Simulation summary

Sb$_{2}$S$_{2}$Se [R-3m] by rVV10 (remark: without LO-TO splitting) => highest phonon wavenumber at q = 0 (without LO–TO splitting) 258 cm^-1
reidite (ZrSiO$_{4}$) [I4$_{1}$/a], 15 GPa by DFT-PBEsol (remark: without LO-TO splitting) => highest phonon wavenumber at q = 0 (without LO–TO splitting) 932 cm^-1; vs observed: ZrSiO4 (I41/a) at ambient pressure: highest zone-centre phonon = 887 cm⁻¹ (298 K, Raman)
Nb$_{2}$MoAu [Fm-3m] by hybrid DFT (HSE06) (remark: without LO-TO splitting) => highest phonon wavenumber at q = 0 (without LO–TO splitting) 213 cm^-1
In$_{4}$PAsSb$_{2}$ [R3m], 1.5 GPa by DFT (r2SCAN) (remark: without LO-TO splitting) => highest phonon wavenumber at q = 0 (without LO–TO splitting) 308 cm^-1
Nb3MoRu2 [P4/mmm] by DFT-PBEsol (remark: without LO-TO splitting) => highest phonon wavenumber at q = 0 (without LO–TO splitting) 247 cm^-1
Ba$_{2}$Ge$_{3}$Sn [Pmm2] by PET-OMat-S (machine-learned potential) (remark: without LO-TO splitting) => highest phonon wavenumber at q = 0 (without LO–TO splitting) 179 cm^-1
WPd$_{2}$Ag [P4/mmm], (001) in-plane biaxial strain of +1.5% by DFT-PBEsol (remark: without LO-TO splitting) => highest phonon wavenumber at q = 0 (without LO–TO splitting) 211 cm^-1
Cs$_{2}$NaInI$_{4}$ [P2/m] by DFT (r2SCAN) (remark: without LO-TO splitting) => highest phonon wavenumber at q = 0 (without LO–TO splitting) 105 cm^-1